When Na₂Ca₃Si₃O₁₀ in C2/c, no. 15 is calculated with r²SCAN, the net magnetization is 0.0 Bohr magnetons per atom.
We ran r²SCAN+rVV10 on Cs2InGaSe4 in C2/m and found that its net magnetization is 0.0 Bohr magnetons per atom.
When Li₇NdC₂ in P4/mmm, no. 123 is calculated with r²SCAN+rVV10 (remark: 4f moments left out), the net magnetization is 0.0 Bohr magnetons per atom.
We ran r²SCAN on Na₃Al₅O₉ in P3̄m1, no. 164 and found that its net magnetization is 0.0 Bohr magnetons per atom.
We ran r²SCAN+D4 on GeTe in P63mc and found that its net magnetization is 0.0 Bohr magnetons per atom.
When K₅Se₃ in I4/m, no. 87 is calculated with r²SCAN, the net magnetization is 0.0 Bohr magnetons per atom.
When LaV₂B₆ in Immm, no. 71 is calculated with PBE, the net magnetization is 0.0 Bohr magnetons per atom.
When Hf₃(BO₃)₄ in R32, no. 155 is calculated with PBE, the net magnetization is 0.0 Bohr magnetons per atom.
When LaGeI in P4/nmm, no. 129 is calculated with r²SCAN+rVV10, the net magnetization is 0.0 Bohr magnetons per atom.
When Ti₂Fe₂Sn in P4/mbm, no. 127 is calculated with r²SCAN, the net magnetization is 0.7 Bohr magnetons per atom.
We ran r²SCAN+rVV10 on Cs2ZrI6 in Fm-3m and found that its net magnetization is 0.0 Bohr magnetons per atom.
When Ba₃Al₂Si₃ in P6̄2c, no. 190 is calculated with r²SCAN, the net magnetization is 0.0 Bohr magnetons per atom.
When D022 NbGa₃ is calculated with r²SCAN, the net magnetization is 0.0 Bohr magnetons per atom.
We ran PBE on WCr2MnB4 in Imm2 and found that its net magnetization is 0.0 Bohr magnetons per atom.
We ran r²SCAN+rVV10 on Na₂BaSn in P6₃/mmc, no. 194 and found that its net magnetization is 0.0 Bohr magnetons per atom.
We ran HSEsol on AgCuIn₂Te₄ in I4̄, no. 82 and found that its net magnetization is 0.0 Bohr magnetons per atom.
When YCuO₃ in R3̄c, no. 167 is calculated with r²SCAN, the net magnetization is 0.0 Bohr magnetons per atom.
When Na₂CuBe₃P₃ in P6₃mc, no. 186 is calculated with PBEsol, the net magnetization is 0.0 Bohr magnetons per atom.
When Y₅Mg₇Ga₄Si₂ in Pmm2, no. 25 is calculated with r²SCAN, the net magnetization is 0.0 Bohr magnetons per atom.
When Eu₃(AsO₄)₂ in R3̄m, no. 166 is calculated with r²SCAN (remark: the magnetic order is undecided), the net magnetization is 1.6 Bohr magnetons per atom.
When LiFeS₂ in P1, no. 1 is calculated with r²SCAN, the net magnetization is 0.0 Bohr magnetons per atom.
We ran r²SCAN+rVV10 on Cs4Ti2S7 in C2 and found that its net magnetization is 0.0 Bohr magnetons per atom.
When Cs₄Pb₅ in I4, no. 79 is calculated with r²SCAN, the net magnetization is 0.0 Bohr magnetons per atom.
When Gd₂Ir₅Be₂Sn in P4/mbm, no. 127 is calculated with r²SCAN, the net magnetization is 1.4 Bohr magnetons per atom.
When K3BiV2O8 in P-3m1 is calculated with r²SCAN, the net magnetization is 0.0 Bohr magnetons per atom.
We ran r²SCAN+U on LiCoPO₄ in Pna2₁, no. 33 and found that its net magnetization is 0.0 Bohr magnetons per atom. In experiments on LiCoPO4 (olivine, orthorhombic, Pnma), the saturation moment per atom is 0.5143 μB (along b, pulsed-field magnetization).
When HfTiF6 in Fm-3m is calculated with r²SCAN, the net magnetization is 0.0 Bohr magnetons per atom.
When ordered Mg₀.₇₅Cd₀.₂₅S in Cmmm, no. 65 is calculated with r²SCAN+rVV10, the net magnetization is 0.0 Bohr magnetons per atom.
When BaNi₄S₄ in Cmmm, no. 65 is calculated with r²SCAN (remark: the magnetic order is undecided), the net magnetization is 0.6 Bohr magnetons per atom.
When monoclinic YO(OH) is calculated with r²SCAN, the net magnetization is 0.0 Bohr magnetons per atom.
When SrCaFe₂O₅ in C2, no. 5 is calculated with PBE+U, the net magnetization is 0.0 Bohr magnetons per atom.
When TmAl2 in Fd-3m is calculated with r²SCAN (remark: 4f moments left out), the net magnetization is 0.0 Bohr magnetons per atom. In experiments on TmAl2 (Fd-3m), the saturation moment per atom is 1.57 μB (MgCu2 type (C15), 0 K).